- K2PO3F [Pnma], +2.4% uniaxial strain along [100]: GGA-PBEsol (remark: doubtful) hole mass (harmonic mean over directions) 3.751 m_e
- Li5AgCl6 [C2/m], (010) in-plane biaxial strain of -2%: LDA volume 15.8 Å³ per atom
- SrAl2HfO6 [Imm2]: HSE06@PBE calculated smallest direct gap 5.936 eV
- HfZr2TaSe8 [C2/m]: PBE+D3(BJ) energy of formation -1.18 eV per atom
- cotunnite-type calcium hydride [Pnma], (010) in-plane biaxial strain of -1.6%: GGA-PBE energy relative to the unstrained cell 1.936 meV/atom, mean in-plane stress, positive in tension -1.646 GPa
- Pt [Fm-3m]: rev-vdW-DF2 density of states within about 0.2 eV of the Fermi level 1.847 states/eV per atom, mean Fermi velocity 4.156 10⁵ m/s
- GeScSbS4 [R3m]: HSEsol calculated smallest direct gap 0.676 eV
- YFe2Si2 [I4/mmm], (001) in-plane biaxial strain of -1%: LDA density of states within about 0.2 eV of the Fermi level 0.967 states/eV per atom
- Co3PdSi8 [Cmmm]: BLYP density of states within about 0.4 eV of the Fermi level 0.285 states/eV per atom
- Ag2BrI [C2/m], +2.4% shear strain between [010] and [100]: GFN1-xTB (tight binding) energy relative to the unstrained cell 1.064 meV/atom, shear stress 0.524 GPa
- Fe6Co [C2/m]: MEAM (force field) volume 11.7 Å³ per atom
- InPt2 [Fd-3m]: GGA-PBE density 15.08 g/cm³, mean distance to the nearest neighbour 2.854 Å, lattice constant a 7.634 Å, mean distance from the In site to its 16 nearest neighbours 3.200 Å
- h-boron nitride [P63/mmc], uniaxial strain ε = -2.4% along [11-20]: rev-vdW-DF2 (remark: without LO-TO splitting) top optical phonon 1411 cm⁻¹ [experimental value: unstrained BN (hexagonal layered (h-BN), P63/mmc): highest zone-centre phonon = 1365 cm⁻¹ (powder, Raman spectroscopy)]
- 2H-zinc selenide: rev-vdW-DF2 calculated smallest direct gap 1.295 eV [experimental value: band gap = 2.8 eV (wurtzite)]
- Co2Al3 [R-3m]: PET-OMat-S (machine-learned potential) energy of formation -0.23 eV per atom
- HgMgSe2 [P3m1], at 1 GPa: LAK volume 28.4 Å³ per atom
- NiO2 (nickel dioxide), two-dimensional crystal, strained +1.5% along both in-plane axes: WC energy relative to the unstrained cell 5.851 meV/atom, mean in-plane stress, positive in tension 2.737 N/m
- Mg5ZnSe6 [Cmmm]: PBEsol+D3 volume 19.8 Å³ per atom
- orthorhombic platinum silicide: GGA-PBE density of states within about 0.2 eV of the Fermi level 0.238 states/eV per atom
- HgPbO3 [R32]: GGA-PBEsol volume 14.8 Å³ per atom
- PbSiGe2 [P-4m2], P-4m2 configuration: r²SCAN density of states within about 0.4 eV of the Fermi level 0.090 states/eV per atom
- Li2TaNbO6 [R3], +2.4% uniaxial strain along [1-100], other dimensions held: GGA-PBE calculated smallest direct gap 3.435 eV
- Sn2GeSeTe2 [P3m1]: GGA-PBEsol lowest optical phonon at the zone centre (negative if imaginary) 43.43 cm⁻¹
- PtNi3Ge4 [Cmmm], at 4 GPa: GGA-PBE density of states within about 0.2 eV of the Fermi level 0.469 states/eV per atom